First-principles data

At the HSE06 hybrid DFT level, Ga5AlSb6 (space group P31m) shows a computed minimum vertical band gap of 0.756 eV and a harmonic mean of the directional hole effective masses of 0.120 m_0.

According to HSE06 hybrid DFT, akimotoite (magnesium metasilicate) (+1.5% axial strain in the [1-100] direction) has a computed minimum vertical band gap of 8.062 eV. As measured, unstrained MgSiO3 (enstatite, Pbca) has a band gap of 8.8 eV (300 K, normal-incidence specular reflectance).

According to HSE06 hybrid DFT, In2BP3 (space group I-4m2) has a computed minimum vertical band gap of 1.090 eV.

At the WC level, lithium zirconate (space group Cmmm) shows a computed minimum vertical band gap of 4.129 eV. Experimentally, Li2ZrO3 (C2/c) has a smallest direct gap of 5.5 eV (powder, UV-vis diffuse reflectance).

At the HSEsol level, Be2ZnCdTe4 (space group Pc) shows a computed minimum vertical band gap of 2.665 eV and a harmonic mean of the directional hole effective masses of 0.328 m_0.

At the WC level, Cs3TeO4F (space group P-43m) (under biaxial strain of +3% in the (111) plane) shows a computed minimum vertical band gap of 3.247 eV.

At the HSE06 hybrid DFT level, MgZn2Hg2Te5 (space group Imm2) shows a computed minimum vertical band gap of 1.255 eV.

According to HSE06 hybrid DFT, RhAsSe (space group Pca2_1) (fixed RhAsS cell) has a computed minimum vertical band gap of 2.202 eV.

According to HSE06+D3, BClBrI (space group P2_1/m) (at 1 GPa) has a computed minimum vertical band gap of 4.479 eV.

According to TASK, ZnSbInS4 (space group Imma) has a computed minimum vertical band gap of 2.079 eV.

According to mBEEF, lanthanum yttrium oxide (space group P-3m1) has a computed minimum vertical band gap of 4.692 eV.

According to HSE06 hybrid DFT, InGa2As3 (space group C222) (fixed InGa2P3 cell) has a computed minimum vertical band gap of 1.587 eV.

At the HSE06 hybrid DFT level, MgZnO2 (space group P3m1) (+4.5% axial strain in the [0001] direction) shows a computed minimum vertical band gap of 3.372 eV. Measurements on MgZnO2 (alloy, P63mc) find a band gap of 4.5 eV (film).

At the B1WC level, Li3Bi (space group P63/mmc) shows a computed minimum vertical band gap of 1.579 eV.

According to vdW-DF3-opt1, orthorhombic lanthanum scandate (space group Pnma) (+2.4% axial strain in the [010] direction) has a computed minimum vertical band gap of 4.018 eV. In the lab, unstrained LaScO3 (Pnma) shows a band gap of 6.0 eV (onset of optical conductivity).

At the r2SCAN meta-GGA level, YCuSnS3 (space group P2_1/m) shows a computed minimum vertical band gap of 1.760 eV.

According to HSE06 hybrid DFT, Cu2Ga2SSe3 (space group C2) has a computed minimum vertical band gap of 1.571 eV and a harmonic mean of the directional hole effective masses of 0.340 m_0. When CuGaS0.5Se1.5 (alloy, I-42d) is measured, the band gap is 1.87 eV (experimental value quoted from Samanta).

At the HSE06 hybrid DFT level, GaAl2N3 (space group P3m1) (at 3 GPa) shows a computed minimum vertical band gap of 4.458 eV. In experiments on GaAl2N3 (alloy, P63mc), the band gap is 4.87 eV (film, optical transmittance and reflectance).

According to HSE06 hybrid DFT, MgHg2Zn3Se6 (space group P3m1) has a computed minimum vertical band gap of 1.154 eV.

According to r²SCAN+D3(BJ)-ATM, KIrS2 (space group R3m) has a computed minimum vertical band gap of 1.607 eV.

At the mBEEF level, zirconium germanate (space group Cmmm) (under biaxial strain of -2.25% in the (010) plane) shows a computed minimum vertical band gap of 2.260 eV.

According to DFT-LDA, Mg2Zn3O5 (space group I-4m2) (-3% biaxial strain in the (001) plane) has a computed minimum vertical band gap of 1.510 eV. In the lab, Zn0.6Mg0.4O (alloy, wurtzite, P63mc) shows an optical gap of 4.35 eV (film, 298 K, direct-gap plot, excitonic edge, barrier layer, optical transmittance).

According to PBE0, zinc blende magnesium selenide (under biaxial strain of -2.25% in the (110) plane) has a computed minimum vertical band gap of 4.259 eV. In the lab, unstrained MgSe (zincblende, F-43m) shows a band gap of 4.0 eV.

At the sX-LDA level, wurtzite gallium phosphide (+1.5% biaxial strain parallel to (11-20), zero out-of-plane strain) shows a computed minimum vertical band gap of 1.722 eV. Experimentally, GaP (P63mc) has a band gap of 2.19 eV (nanostructure, film, 10 K, photoluminescence excitation).